We ran PBE+U on MnCrCuO4 (Imma) and found that its volume is 11.1 Å³/atom.

When OsMnTi2 (Fm-3m) (external pressure of 6 GPa) is calculated with SCAN, the volume is 13.4 Å³/atom.

When AlZrB4 (Pmmm) is calculated with DFT (PBE), the volume is 9.4 Å³/atom.

As measured, BiOF (P4/nmm) has a volume of 14.66 Å³/atom (diffraction). We ran SevenNet-l3i5 (machine-learned potential) on BiOF (R-3m) and found that its volume is 16.0 Å³/atom.

Experiment gives unstrained AlPS4 (P222) a volume of 23.99 Å³/atom (diffraction). When AlPS4 (P-42c) (biaxially strained by +3% in the (001) plane) is calculated with PBE+D3(BJ), the volume is 23.8 Å³/atom.

We ran DFT (PBEsol) on InGaAsSb (Pm) and found that its volume is 28.4 Å³/atom.

In the lab, unstrained TiO2 (P42/mnm) shows a volume of 10.41 Å³/atom (diffraction). When TiO2(B) (C2/m) (uniaxial strain ε = +3.6% along [001]) is calculated with DFT (PBE), the volume is 12.4 Å³/atom.

When Mo3Sb2 (R-3m) (external pressure of 6 GPa) is calculated with revTPSS, the volume is 18.4 Å³/atom.

When CuSn (P63/mmc) is measured, the volume is 19.33 Å³/atom (diffraction). We ran DFT (PBEsol) on CuSn (R-3m) and found that its volume is 18.2 Å³/atom.

When In2NP (Pmc2_1) (uniaxial strain ε = -2% along [100]) is calculated with SevenNet-l3i5+D3(BJ) (machine-learned potential), the volume is 19.8 Å³/atom.

Measurements on unstrained SnO2 (P42/mnm) find a volume of 11.97 Å³/atom (diffraction). We ran rigid-ion Morse (force field) on anatase-type SnO2 (I41/amd) (-1% uniaxial strain along [110]) and found that its volume is 13.2 Å³/atom.

When Ga2MoSc (Pmm2) (biaxially strained by -1% in the (001) plane) is calculated with SCAN, the volume is 16.8 Å³/atom.

When Ag3Zn (Pm-3m) is calculated with DFT (r2SCAN), the volume is 16.5 Å³/atom.

We ran GFN1-xTB (tight binding) on AlGa5As6 (P3m1) (uniaxial strain ε = -1.6% along [1-100]) and found that its volume is 23.5 Å³/atom.

When AuCoNbLa (Amm2) is calculated with PW91, the volume is 21.2 Å³/atom.

We ran DFT (PBE) on Al8CoY2 (P4/mmm) (external pressure of 15 GPa) and found that its volume is 15.8 Å³/atom.

We ran DFT (r2SCAN) on ZrHfC2 (P4/mmm) and found that its volume is 12.8 Å³/atom.

We ran DFT-LDA on CuLiSi2 (Cmcm) and found that its volume is 14.5 Å³/atom.

When SnTiBa2O6 (Fm-3m) is calculated with DFT (PBEsol), the volume is 13.3 Å³/atom.

In the lab, CdO (Fm-3m) shows a volume of 12.95 Å³/atom (diffraction). We ran DFT (r2SCAN) on CdO (Fm-3m) and found that its volume is 13.2 Å³/atom.

We ran DFT (PBE) on ZnSrSe2 (P3m1) (external pressure of 0.5 GPa) and found that its volume is 31.7 Å³/atom.

In the lab, GaAs (F-43m) shows a volume of 22.59 Å³/atom (diffraction). When wurtzite GaAs (P63mc) is calculated with GFN1-xTB (tight binding), the volume is 24.1 Å³/atom.

When TlNi2Er2 (P4/mbm) is calculated with DFT (PBE), the volume is 19.7 Å³/atom.

We ran DFT (PBEsol) on Ga4InSb5 (R3m) (uniaxial strain ε = -1% along [0001]) and found that its volume is 29.6 Å³/atom.

We ran DFT (PBEsol) on SnTiSr2O6 (I4/m) (biaxially strained by +1% in the (001) plane) and found that its volume is 12.7 Å³/atom.

When Sn4SSe2Te (C2/m) is calculated with DFT (PBEsol), the volume is 26.6 Å³/atom.

When SnPbAu4P4 (Amm2) (biaxially strained by -0.75% in the (001) plane) is calculated with MACE-MPA-0 (machine-learned potential), the volume is 21.2 Å³/atom.

We ran DFT (r2SCAN) on B2 MoW (uniaxial strain ε = -4.5% along [111]) and found that its volume is 15.4 Å³/atom.

When unstrained TiN (Fm-3m) is measured, the volume is 9.51 Å³/atom (diffraction). We ran SevenNet-l3i5 (machine-learned potential) on rocksalt TiN (Fm-3m) (biaxially strained by +2.4% in the (001) plane) and found that its volume is 9.9 Å³/atom.

We ran DFT (PBEsol) on TaRhSr4O8 (C2/m) and found that its volume is 13.9 Å³/atom.

In the lab, unstrained Sc2Si2O7 (C2/m) shows a volume of 11.47 Å³/atom (diffraction). We ran PET-OMAD-S (machine-learned potential) on thortveitite-type Sc2Si2O7 (biaxially strained by -1% in the (001) plane) and found that its volume is 11.4 Å³/atom.

Measurements on unstrained MoN (P63mc) find a volume of 10.01 Å³/atom (diffraction). We ran DFT (PBEsol) on NiAs-type MoN (P6_3/mmc) (biaxially strained by +2% in the (0001) plane) and found that its volume is 10.1 Å³/atom.